DFT results

* LiGeTaO5 (space group C2/c, no. 15): r2SCAN enthalpy of formation -2.5 eV per atom
* TiSi2-type RuAl2, -0.75% [010] uniaxial strain: MACE-MPA-0 (machine-learned potential) (remark: without LO-TO splitting) highest optical phonon frequency at Γ 378 cm^-1
* NiPtAl2 intermetallic (space group P4/mmm, no. 123), at the lattice parameters of RuPtAl2: r2SCAN (remark: without LO-TO splitting) highest optical phonon frequency at Γ 316 cm^-1
* AlZr intermetallic (space group P4/nmm, no. 129): r2SCAN enthalpy of formation -0.2 eV per atom [lab value: AlZr (Cmcm): formation enthalpy -85 kJ/mol, or -0.44 eV/atom]
* ordered Sc0.5Ga0.5N (space group R-3m, no. 166): PBEsol on HSE06 bands with spin–orbit coupling (remark: doubtful: the k-mesh, or the interpolation on it, may be too coarse) one-third of the trace of the electron mobility tensor at 300 K 259.0 cm²/Vs, basal-plane electron mobility at 300 K 249.7 cm²/Vs, electron mobility along the c axis at 300 K 277.5 cm²/Vs, electron mobility μe in the loading direction at T = 300 K 249.7 cm²/Vs, average electron mobility perpendicular to the stress at 300 K 263.6 cm²/Vs, directionally averaged hole mobility at 300 K 110.0 cm²/Vs
* Sr3SnO4 (strontium tin oxide) (space group Amm2, no. 38): vdW-DF2 (remark: without LO-TO splitting) highest optical phonon frequency at Γ 359 cm^-1
* Li2Al2Se3Te (space group C2, no. 5): HSE06 calculated E_gap 3.5 eV
* Sr3AsFBr2 (space group P4/mmm, no. 123): PBEsol mean atomic volume 31 Å^3/atom
* Ba3GeS3O2 (space group Cmm2, no. 35): mBEEF (remark: doubtful) hole eff. mass (directional harmonic avg.) 0.788 m_e
* Mg2LaAgF8 (magnesium lanthanum silver fluoride) (space group I4/mmm, no. 139): PBEsol calculated E_gap 2.9 eV
* Mg2STe (space group P3m1): PBEsol lowest Γ-point phonon frequency excluding acoustic modes (imaginary reported as negative) 60.40 cm^-1, κl,avg (300 K) 8.601 W m⁻¹ K⁻¹, phonon thermal conductivity κph in the plane normal to c at 300 K 9.294 W m⁻¹ K⁻¹, phonon thermal conductivity along the c-axis at 300 K 7.214 W m⁻¹ K⁻¹, κl,avg (300 K, no isotope scattering) 8.912 W m⁻¹ K⁻¹
* TaZnGaMg intermetallic (space group I-4m2, no. 119): SCAN (remark: doubtful: it includes the strain energy of another functional's geometry) enthalpy of formation 0.1 eV per atom
* LiAg (space group R-3m): r2SCAN enthalpy of formation -0.1 eV per atom
* Ba2SnMnO6 (barium tin manganese oxide) (space group Fm-3m, no. 225): WC (remark: not the ground state) largest on-site spin moment 2.605 μB
* Ta2Mn3Si (tantalum manganese silicide) (space group R-3m, no. 166): PBEsol (remark: without LO-TO splitting) highest optical phonon frequency at Γ 504 cm^-1
* PbCdSn2Te4 (lead cadmium tin telluride) (space group C2/m, no. 12): PET-OMat-S (machine-learned potential) lowest Γ-point phonon frequency excluding acoustic modes (imaginary reported as negative) 13.87 cm^-1
* TaV2C3 (tantalum vanadium carbide) (space group P4/nmm, no. 129), at the lattice parameters of TaNb2C3: PBEsol mean NN distance 2.107 Å, average V-site bond length (6 nearest neighbors) 2.198 Å
* V2Pd8NiRu intermetallic (space group C2/m, no. 12): r2SCAN (remark: without LO-TO splitting) highest optical phonon frequency at Γ 241 cm^-1
* K2TaNbO6 (potassium tantalum niobium oxide) (space group R3, no. 146): r2SCAN mean atomic volume 15 Å^3/atom
* TiO2-II (space group Pbcn, no. 60), +1.2% [010] uniaxial strain: HSE06 calculated E_gap 4.2 eV [lab value: TiO2 (Pbcn): band gap 3.18 eV (powder, nanostructure, valence-loss EELS and UV-VIS diffuse reflectance)]
* TaCuSi2 (tantalum copper silicide) (space group P4/nmm, no. 129): r2SCAN lowest Γ-point phonon frequency excluding acoustic modes (imaginary reported as negative) 108.7 cm^-1
* Fr2Mn2BrCl5 (space group Amm2), +1.6% uniaxial strain along [100]: r2SCAN (remark: not the ground state; without LO-TO splitting) highest optical phonon frequency at Γ 265 cm^-1
* TiVSi2 (titanium vanadium silicide) (space group P2/m, no. 10): PET-OMAD-S (machine-learned potential) lowest Γ-point phonon frequency excluding acoustic modes (imaginary reported as negative) 94.67 cm^-1
* In5Al2P4As3 (space group R3m, no. 160), (0001)-plane biaxial strain: +2.4%: HISS lowest Γ-point phonon frequency excluding acoustic modes (imaginary reported as negative) 33.53 cm^-1